Simulation summary

At the DFT (r2SCAN) level, the (100) surface of CaNiAgGe (space group P4/nmm) (9.8 Å film) shows a density of states within about 0.2 eV of the Fermi energy of 0.535 states/eV per atom.
According to HISS, a (100) slab of BaPt2GeBi (space group P21/m, #11) (film 19.1 angstroms in thickness) has a density of states within about 0.2 eV of the Fermi energy of 0.360 states/eV per atom.
At the DFT (r2SCAN) level, U2Pd2In (space group P4/mbm) shows a density of states within about 0.2 eV of the Fermi energy of 1.185 states/eV per atom, a spin polarization near the Fermi level of 48.20 % and a maximum atom-resolved spin moment of 2.414 μ_B. In experiments on it, the ordered moment is 1.4 μB (for U).
At the DFT-PBEsol level, a (11-20) slab of Ta2Nb2CN3 (space group P-3m1, #164) (film 6.1 angstroms in thickness) shows a density of states within about 0.2 eV of the Fermi energy of 0.581 states/eV per atom.
At the hybrid DFT (HSE06) level, the (001) surface of UWC2 (space group Pnma) (16.5 Å film) shows a density of states within about 0.2 eV of the Fermi energy of 0.422 states/eV per atom.
According to DFT-PBEsol, Ti6Ga2C (space group Fm-3m, #225) has a density of states within about 0.2 eV of the Fermi energy of 1.210 states/eV per atom, a spin polarization near the Fermi level of -25.88 % and a maximum atom-resolved spin moment of 0.186 μ_B.
At the DFT (r2SCAN) level, a (111) slab of Ni (space group Fm-3m, #225) (film 12.0 angstroms in thickness) shows a density of states within about 0.2 eV of the Fermi energy of 1.160 states/eV per atom, a spin polarization near the Fermi level of -74.64 % and a maximum atom-resolved spin moment of 0.799 μ_B.
At the DFT-PBEsol level, a (11-20) slab of Hf3N (space group P6322, #182) (film 13.8 angstroms in thickness) shows a density of states within about 0.2 eV of the Fermi energy of 0.855 states/eV per atom.
At the DFT (r2SCAN) level, a (001) slab of ScNiGa2 (space group Cmcm, #63) (film 12.8 angstroms in thickness) shows a density of states within about 0.2 eV of the Fermi energy of 0.530 states/eV per atom.
According to r²SCAN+rVV10, a (100) slab of CoSn2 (space group I4/mcm, #140) (film 12.6 angstroms in thickness) has a density of states within about 0.2 eV of the Fermi energy of 0.636 states/eV per atom.
According to hybrid DFT (HSE06), a (110) slab of Co4NiIn5 (space group P4/mmm, #123) (film 8.7 angstroms in thickness) has a density of states within about 0.2 eV of the Fermi energy of 0.229 states/eV per atom, a spin polarization near the Fermi level of 6.06 % and a maximum atom-resolved spin moment of 1.902 μ_B.
According to hybrid DFT (HSE06), a (001) slab of CrCu8 (space group I4/mmm, #139) (film 5.4 angstroms in thickness) (remark: doubtful) has a density of states within about 0.2 eV of the Fermi energy of 0.284 states/eV per atom.
According to GAM, the (110) surface of Mn3IrSi (space group P213) (8.8 Å film) has a density of states within about 0.2 eV of the Fermi energy of 0.879 states/eV per atom, a spin polarization near the Fermi level of -24.78 % and a maximum atom-resolved spin moment of 3.676 μ_B.
According to DFT (r2SCAN), RuNi3Al4 (space group P4/mmm, #123) has a density of states within about 0.2 eV of the Fermi energy of 0.433 states/eV per atom.
According to SCAN+rVV10, a (100) slab of LaRu2Si2N (space group I4/mmm, #139) (film 6.1 angstroms in thickness) has a density of states within about 0.2 eV of the Fermi energy of 0.440 states/eV per atom.
According to AM05, a (001) slab of NiV2S4 (space group C2/m, #12) (film 5.2 angstroms in thickness) has a density of states within about 0.2 eV of the Fermi energy of 0.816 states/eV per atom.
According to DFT (r2SCAN), a (010) slab of WInO4 (space group Cmmm, #65) (film 3.5 angstroms in thickness) has a density of states within about 0.2 eV of the Fermi energy of 0.601 states/eV per atom.
According to DFT (r2SCAN), a (100) slab of La2Pd2Sn (space group P4/mbm, #127) (film 15.6 angstroms in thickness) has a density of states within about 0.2 eV of the Fermi energy of 0.553 states/eV per atom.
According to DFT-PBEsol, the (001) surface of Mg2YGa4 (space group C2/c) (14.4 Å film) has a density of states within about 0.2 eV of the Fermi energy of 0.451 states/eV per atom.
According to DFT (LDA), Mo2CoNiSi2 (space group R3m) has a density of states within about 0.2 eV of the Fermi energy of 1.009 states/eV per atom.
At the TASK level, the (101) surface of Sr2Cu6As5 (space group I4/mmm) (8.2 Å film) (remark: doubtful: the cells may differ in a second way, such as a distortion that only some of them made, so their differences needn't come from the stated change) shows a density of states within about 0.2 eV of the Fermi energy of 0.363 states/eV per atom.
At the DFT (r2SCAN) level, a (11-20) film of BaNiF6 (about 11 Å thick, with Cl for the outermost F) shows a density of states within about 0.2 eV of the Fermi energy of 0.199 states/eV per atom, a spin polarization near the Fermi level of 71.15 % and a maximum atom-resolved spin moment of 1.223 μ_B.
According to DFT (r2SCAN), a (001) film of BaY3Ru (about 13 Å thick (on the ordered crystal's own axes), with Ca for the outermost Ba) has a density of states within about 0.2 eV of the Fermi energy of 0.765 states/eV per atom, a spin polarization near the Fermi level of -0.10 % and a maximum atom-resolved spin moment of 0.155 μ_B.
At the DFT (r2SCAN) level, the (101) surface of TaV2Mn3 (space group P4/mmm) (8.3 Å film) shows a density of states within about 0.2 eV of the Fermi energy of 0.788 states/eV per atom.